Simulation summary

Cd1 Cs2 Ge3 Se8 (P2_12_12_1) was studied in AM05, where its heat of formation equals -0.64 eV/atom. Experimentally, LiF (Fm-3m) has a zone-centre LO phonon of 685 cm⁻¹ (NaCl type, infrared reflection analysis). rock-salt lithium fluoride was studied in LDA, where its maximum phonon frequency at Γ with the non-analytical term correction equals 668 cm^-1 and its ω_LO(Γ) equals 668 cm^-1. Experimentally, FeAl (Pm-3m) has a volume of 12.32 Å³/atom (diffraction). CsCl-type iron monoaluminide was studied in optB88-vdW, where its mean atomic volume equals 11.8 Å³/atom. In experiments on RbAuI3 (C2/m), the band gap is 1.11 eV (distorted double perovskite, monoclinic, powder absorption spectroscopy). Within r2SCAN0, RbAuI3 (C2/m) is found to have a calculated E_gap of 2.30 eV.